With MACE-MPA-0 (machine-learned potential), we obtain for HfSnO4 (space group C2/c) (under biaxial strain of +1.5% in the (100) plane) a mean atomic volume of 11.9 Å3/atom.

With LDA, we obtain for Cd4Mg2STe5 (space group P3m1) a mean atomic volume of 31.6 Å3/atom.

Calculations on Zr3S5Te (space group P3m1) (uniaxial strain ∥ [11-20]: -1.5%) with LDA yield a mean atomic volume of 21.9 Å3/atom.

With PET-MAD-S 1.6 (machine-learned potential), we obtain for Zr2ZnGa3 (space group R-3m) a mean atomic volume of 16.7 Å3/atom.

Calculations on Ca2NH (space group R3m) with HSE06 yield a mean atomic volume of 16.5 Å3/atom. Measurements on Ca2NH (Fd-3m) find a volume of 16.28 Å³/atom (293 K, diffraction).

With LDA, we obtain for AlGaS2 (space group Cm) a mean atomic volume of 20.9 Å3/atom.

With PBEsol, we obtain for Sc2AuGa3 (space group P3m1) a mean atomic volume of 17.8 Å3/atom.

With r2SCAN+D3(BJ), we obtain for NbWS4 (space group Amm2) a mean atomic volume of 18.8 Å3/atom.

Calculations on Be2SSe (space group P-4m2) (+1% biaxial strain in the (100) plane) with PET-OMAD-S+D3(BJ) (machine-learned potential) yield a mean atomic volume of 15.3 Å3/atom.

With optB88-vdW, we obtain for Au2Al2SeS3 (space group C2) a mean atomic volume of 21.9 Å3/atom.

With HSE06+D3(BJ), we obtain for 2H-TaS2 (uniaxial strain ∥ [11-20]: +3%) a mean atomic volume of 18.3 Å3/atom. In the lab, unstrained TaS2 (P63/mmc) shows a volume of 19.18 Å³/atom (diffraction).

With r2SCAN+D3(BJ)-ATM, we obtain for BaSrPBr (space group R3m) a mean atomic volume of 34.1 Å3/atom.

Calculations on WC-type NbN (under an applied pressure of 5 GPa) with LDA yield a mean atomic volume of 10.2 Å3/atom. When NbN (P-6m2) at ambient pressure is measured, the volume is 10.44 Å³/atom (diffraction).

Calculations on TiIr2 (space group Cmmm) with PBEsol yield a mean atomic volume of 14.3 Å3/atom.

With PBEsol, we obtain for SiGe (space group P3m1) (under biaxial strain of +3% in the (0001) plane) a mean atomic volume of 22.5 Å3/atom.

Calculations on Ga4TiO8 (space group C2/m) with HSEsol yield a mean atomic volume of 10.9 Å3/atom.

Calculations on PtAl7 (space group P2/m) with SCAN yield a mean atomic volume of 15.3 Å3/atom.

Calculations on CdMg3Te4 (space group Pmm2) with r²SCAN yield a mean atomic volume of 34.1 Å3/atom.

Calculations on Ca6Si2SO (space group C2/m) with PBEsol+D3(BJ) yield a mean atomic volume of 22.6 Å3/atom.

With r2SCAN+SOC, we obtain for GaAl4P4As (space group R3m) a mean atomic volume of 20.9 Å3/atom.

With PET-OMAD-S (machine-learned potential), we obtain for Ca2SrO3 (space group P-3m1) a mean atomic volume of 14.6 Å3/atom.

Calculations on Lu2IrNi3 (space group R-3m) with SevenNet-0 (machine-learned potential) yield a mean atomic volume of 15.4 Å3/atom.

Calculations on LiCdPTe4 (space group I-4) (uniaxial strain ∥ [110]: -1.6%) with PET-OMat-S (machine-learned potential) yield a mean atomic volume of 35.2 Å3/atom.

Calculations on SrNi3 (space group R-3m) with r²SCAN yield a mean atomic volume of 18.0 Å3/atom.

Calculations on ZrSe2Br2 (space group C2/m) with MACE-MPA-0+D3(BJ) (machine-learned potential) yield a mean atomic volume of 27.4 Å3/atom.

With rVV10, we obtain for TiCu4Al3 (space group I4/mmm) a mean atomic volume of 13.8 Å3/atom.

With PET-MAD-S 1.6 (machine-learned potential), we obtain for Rb2ZrBr6 (space group Fm-3m) a mean atomic volume of 34.4 Å3/atom.

With BEEF-vdW, we obtain for SrRhSi (space group P4/nmm) a mean atomic volume of 24.8 Å3/atom.

Calculations on CoNiAg4 (space group P4/mmm) with HSE06 (remark: doubtful) yield a mean atomic volume of 16.1 Å3/atom.

Calculations on VRh (space group Cmmm) with vdW-DF2 yield a mean atomic volume of 14.6 Å3/atom. Measurements on VRh (P4/mmm) find a volume of 13.58 Å³/atom (diffraction).

With rVV10, we obtain for Ca2AsPS6 (space group R3) (under biaxial strain of +0.5% in the (0001) plane) a mean atomic volume of 24.6 Å3/atom.

With PET-OMAD-S+D3(BJ) (machine-learned potential), we obtain for Zr3SSe5 (space group P3m1) (under an applied pressure of 4 GPa) a mean atomic volume of 20.7 Å3/atom.